Compound  Space group  Theory  Atomic volume [A^3/atom]  experimental value
In5IrCa  P4/mmm  r2SCAN  23.3  -
Zn16CuMg7As16  C2/m  B3LYP  20.0  -
BiLaLi  P63/mmc  r²SCAN+rVV10  26.9  -
W7Zr24N48Se  Cm  r2SCAN  12.5  -
NbMo2  Fmmm  r2SCAN  16.3  -
CsFeF3  C2/c  r²SCAN+U  16.3  CsFeF3 (P63/mmc): volume = 16.31 Å³/atom (diffraction)
Ga3Cu2Ba  Cmcm  r2SCAN  18.6  -
BeTi2B3  Pmm2  r2SCAN  9.1  -
Au3RhZr2  P4mm  r2SCAN  18.1  -
elemental tantalum  Im-3m  r2SCAN  18.0  volume = 18.01 Å³/atom (diffraction)
Li6Bi2O7  P21/c  r2SCAN  11.6  -
Cu3YSr2O7  Pmmm  r²SCAN+rVV10  12.3  -